Crystal, Space group, Case, Functional, Remark, Result, measured
Mg2Cd2ZnHgTe6, P1, C2 order with 50% unlike pairs, r2SCAN, -, cell parameter a 6.459 angstrom; b lattice parameter 6.461 angstrom; c-axis lattice parameter 10.18 angstrom; D_calc 5.378 g/cm³; mean nearest-neighbour (NN) spacing 2.750 angstrom, -
Al2PtTi, Fm-3m, -, LAK, -, total magnetic moment per atom 0.56 μB per atom, -
RuCoGeSi, P2_1, -, PBE, -, largest atomic spin magnetic moment 0.812 μ_B, -
ordered In0.6Ga0.4P0.4As0.6, R3m, -, SevenNet-0 (machine-learned potential), -, volume per atom 26.0 Å³ per atom, -
AgTlI2, P4/mmm, -, PBEsol, -, calculated minimum vertical band gap 1.456 eV, -
NiFe, P-6m2, -, PBE, -, total magnetic moment per atom 1.61 μB per atom, "Fe0.5Ni0.5 (alloy, Fm-3m): saturation moment per atom = 1.56 μB (single crystal, 300 K, disordered, volume magnetization)"
WSeTe, -, "sheet, +1.2% biaxial strain in its plane", Stillinger-Weber (force field), -, "strain energy 3.844 meV atom⁻¹; average in-plane stress σ2D (+ tensile, − compressive) 1.460 N/m", -
eskolaite (Cr2O3), -, -, rigid-ion Morse (force field), not the ground state, volume per atom 9.8 Å³ per atom, volume = 9.66 Å³/atom (diffraction)
ordered Sn2.25Ge0.75O4, C222, -, PBE0, -, calculated minimum vertical band gap 2.966 eV, -
Sn2GeSiO8, Pmmm, +2% biaxial strain in the (100) plane, rigid-ion Morse (force field), -, strain energy 10.97 meV atom⁻¹; direction-averaged in-plane stress σip (positive for tension) 8.083 GPa, -
Si2GeSn, P-4m2, -1.5% biaxial strain in the (001) plane, PBE, -, strain energy 4.350 meV atom⁻¹; direction-averaged in-plane stress σip (positive for tension) -1.839 GPa, -
HfSSe, -, "sheet, +1.6% uniaxial strain along a shortest lattice vector", HSE06, -, electron affinity (EA) 4.80 eV, -
AlScO3, Cm, "ε_[100] = -0.8%, uniaxial", PBEsol, -, volume per atom 10.6 Å³ per atom, "unstrained AlScO3 (Pnma): volume = 9.30 Å³/atom (293 K, diffraction)"
BiSbSe3, Cm, P = 4.5 GPa, PET-OMat-S+D3(BJ) (machine-learned potential), -, volume per atom 24.2 Å³ per atom, -
Fe4Ru4La3B6, Fmm2, +4.5% [010]/[100] shear strain, PET-OMat-S (machine-learned potential), -, strain energy 4.762 meV atom⁻¹; τ_shear 2.580 GPa, -
GaAl5N6, P31m, -, PET-OMat-S (machine-learned potential), -, Voigt–Reuss–Hill shear modulus 121.7 GPa; E_VRH 300.5 GPa; single-crystal elastic constant C11 368.6 GPa; single-crystal elastic constant C12 122.0 GPa; single-crystal elastic constant C13 87.59 GPa; single-crystal elastic constant C33 367.6 GPa, -